Calculated properties

We ran MACE-MPA-0 (machine-learned potential) on Ta2HfNbCo6Ge2 (space group P3m1) and found that its elastic constant C44 is 64.64 GPa.

We ran PBEsol on LiInSn₂O₆ (space group Pmm2) and found that its volume is 13.8 Å³ per atom.

When RbY₂CuS₄ (space group Cmcm) is calculated with r2SCAN+rVV10, the formation energy is -2.01 eV per atom.

When HfNbC2 (space group R-3m) is calculated with LDA, the volume is 11.5 Å³ per atom.

When TiNbAl₂ (space group Pmmm) is calculated with PBEsol (remark: without LO-TO splitting), the highest zone-center phonon frequency is 318 cm⁻¹.

We ran PBE on Fe₃Pt₂Co₃ (space group P4̄m2) ((001)-plane biaxial strain: +1%) and found that its lattice constant a is 3.714 Å, its lattice constant c is 7.384 Å, its density is 11.98 g/cm³, its mean distance to the nearest neighbour is 2.604 Å, its shortest distance from Pt to its first shell of neighbours is 2.592 Å and its longest distance from Pt to its first shell of neighbours is 2.645 Å.

When MnZnSb₂O₇ (space group C2) is calculated with HSEsol, the calculated band gap is 1.57 eV.

When CaSr₃ (space group Pm3̄m) is calculated with PBEsol (remark: doubtful), the density of states within about 0.2 eV of the Fermi level is 1.221 states/eV per atom and the mean Fermi velocity is 2.522 10⁵ m/s.

When GeBi₂Sb₂S₇ (space group P3m1) is calculated with LDA, the hole mass (harmonic mean over directions) is 0.400 m_e.

We ran EAM (force field) on Fe₂Co₃Ni₃ (space group P4mm) and found that its lowest optical phonon at the zone centre (negative if imaginary) is 147.1 cm⁻¹.

We ran SevenNet-0 (machine-learned potential) on InGaAlP₃ (space group Cm) (-1.5% uniaxial deformation along [010]) and found that its energy relative to the unstrained cell is 1.329 meV/atom and its uniaxial stress, positive in tension is -1.258 GPa.

We ran r2SCAN+rVV10 on VMoS₃Se (space group P3m1) (in the unit cell of NbMoS₃Se) and found that its density of states within about 0.2 eV of the Fermi level is 0.093 states/eV per atom, its spin polarisation near the Fermi level is -45.87 % and its largest spin moment on one atom is 1.041 μB.

We ran PBEsol on Rb₂Ni₃S₄ (space group Fmmm) (-0.75% uniaxial deformation along [010]) (remark: doubtful) and found that its mean electronic relative permittivity is 7.277 and its long-wavelength refractive index (mean over directions) is 2.698.

When FePTe₃ (space group C2/m) is calculated with r2SCAN+rVV10 (remark: doubtful: it relaxed to a cell whose proportions differ from the given one's by over 8%), the volume is 25.3 Å³ per atom.

When Zr₃CN (space group R3c) ((0001)-plane biaxial strain: +3%) is calculated with PBEsol, the density of states within about 0.2 eV of the Fermi level is 0.776 states/eV per atom and the mean in-plane stress, positive in tension is 10.91 GPa.

We ran EAM (force field) on Ni₃Cu₃Al₂ (space group P4̄m2) ((110)-plane biaxial strain: -0.5%) and found that its energy relative to the unstrained cell is 0.231 meV/atom and its mean in-plane stress, positive in tension is -0.588 GPa.

When BaNb₃O₆ (space group R3m) is calculated with PBEsol, the volume is 12.2 Å³ per atom. In experiments on it, the volume is 13.19 Å³/atom (diffraction).

When InBP2 (space group P-4m2) (+4.5% biaxial strain in the (001) plane) is calculated with r2SCAN, the lattice constant a is 3.755 Å, the lattice constant c is 10.72 Å, the density is 4.123 g/cm³, the mean distance to the nearest neighbour is 2.270 Å, the shortest distance from In to its first shell of neighbours is 2.481 Å and the longest distance from In to its first shell of neighbours is 2.507 Å.

We ran r2SCAN on NbMoO₅ (space group Amm2) and found that its density of states within about 0.2 eV of the Fermi level is 0.146 states/eV per atom, its spin polarisation near the Fermi level is 53.79 % and its largest spin moment on one atom is 0.797 μB.

We ran SevenNet-0 (machine-learned potential) on Nb₂OC (space group Imm2) and found that its lowest optical phonon at the zone centre (negative if imaginary) is 114.0 cm⁻¹.

When Ca3Ag3PAs2 (space group P-6) (-2.4% biaxial strain in the (0001) plane) is calculated with r2SCAN+D3(BJ)-ATM, the volume is 19.9 Å³ per atom.

We ran HSE06 on a 2D sheet of MoSeTe (remark: doubtful) and found that its ionization potential is 5.13 eV.

When NaScMn4As4 (space group C2/m) (-1% biaxial strain in the (010) plane) is calculated with PBE, the density of states within about 0.2 eV of the Fermi level is 0.547 states/eV per atom, the spin polarisation near the Fermi level is -17.37 % and the largest spin moment on one atom is 1.939 μB.

We ran PBE on Sr₂HgB₂O₆ (space group R3̄m) ((0001)-plane biaxial strain: -2%) (remark: doubtful) and found that its hole mass (harmonic mean over directions) is 1.277 m_e.

We ran PBE+D3(BJ)-ATM on Cu₆Ir₃Pt (space group P6̄m2) (at 6 GPa) and found that its density of states within about 0.2 eV of the Fermi level is 0.928 states/eV per atom.

We ran PBEsol on a 2D sheet of WTe₂ and found that its electron affinity is 3.54 eV.

We ran LDA on KMgSb (space group P4/nmm) ((001)-plane biaxial strain: -1.5%) and found that its lowest optical phonon at the zone centre (negative if imaginary) is 77.32 cm⁻¹, its mean electronic relative permittivity is 7.784 and its long-wavelength refractive index (mean over directions) is 2.790.

We ran r2SCAN on LiTaF₃ (space group P6₃/mmc) (-0.8% uniaxial deformation along [11̄00]) and found that its density of states within about 0.2 eV of the Fermi level is 0.967 states/eV per atom, its energy relative to the unstrained cell is -0.003 meV/atom and its uniaxial stress, positive in tension is 0.010 GPa.

When NaNbO₃ (space group R3c) is calculated with WC, the volume is 12.0 Å³ per atom. Measurements on it find a volume of 11.93 Å³/atom (84 K, diffraction).

When Li2SrTa2S7 (space group I4/mmm) (at 2 GPa) is calculated with PBE, the lattice constant a is 4.867 Å, the lattice constant c is 20.04 Å, the density is 4.813 g/cm³, the mean distance to the nearest neighbour is 2.476 Å, the shortest distance from Sr to its first shell of neighbours is 3.327 Å and the longest distance from Sr to its first shell of neighbours is 3.441 Å.

When Sc₅N₄P (space group I4/m) is calculated with PET-MAD-S 1.6 (machine-learned potential), the lowest optical phonon at the zone centre (negative if imaginary) is 135.1 cm⁻¹.

When S (space group P3₁21) is calculated with r2SCAN, the lowest optical phonon at the zone centre (negative if imaginary) is 93.00 cm⁻¹.